Simulation summary

F6MgTi (P-31c); DFT-HSE06; theoretical minimum direct band gap: 7.036 eV
Cs2UO2Cl4 (C2/m); DD-RSH-CAM; theoretical minimum direct band gap: 7.077 eV
N (Cmcm); QSGW; theoretical minimum direct band gap: 14.96 eV; vs measured: N2 (Pa-3): optical gap 8.5 eV (film, 6 K, VUV absorption)
Ag2SeSrTe (P3m1), -3% biaxial strain in the (10-10) plane; DFT-HSE06; theoretical minimum direct band gap: 1.170 eV; energy relative to the unstrained structure: 12.19 meV/atom; avg. in-plane stress (+ = tension): -2.428 GPa
As2BaO11Ta2 (R-3m), +1.5% shear strain between [1-100] and [11-20]; DFT-HSE06; theoretical minimum direct band gap: 4.301 eV
Cd3PbSe2Te2 (Fmm2); HISS; theoretical minimum direct band gap: 2.497 eV; orientationally averaged effective hole mass (harmonic average): 0.722 m_0
As2SO2 (C2), +3% biaxial strain in the (001) plane; r2SCAN+D3(BJ); theoretical minimum direct band gap: 3.181 eV
ordered In0.875Ga0.125Te0.375Se0.625 (P3m1), +1.5% biaxial strain in the (0001) plane; HSE06+D3; theoretical minimum direct band gap: 0.497 eV; energy relative to the unstrained structure: 3.181 meV/atom; avg. in-plane stress (+ = tension): 1.106 GPa
C4Cl3CoO4Ge (R3), at 0.5 GPa; rVV10; theoretical minimum direct band gap: 2.546 eV
C17H22B10 (P-1); DFT (LDA); theoretical minimum direct band gap: 1.982 eV
GeInP (P3m1), +0.75% biaxial strain in the (0001) plane; DFT-HSE06; theoretical minimum direct band gap: 0.654 eV; energy relative to the unstrained structure: 1.733 meV/atom; avg. in-plane stress (+ = tension): 1.069 GPa
ordered Hf0.25Ti1.75N2O (Imm2), on the lattice of HfZr7N8O4; DFT-r2SCAN; theoretical minimum direct band gap: 1.181 eV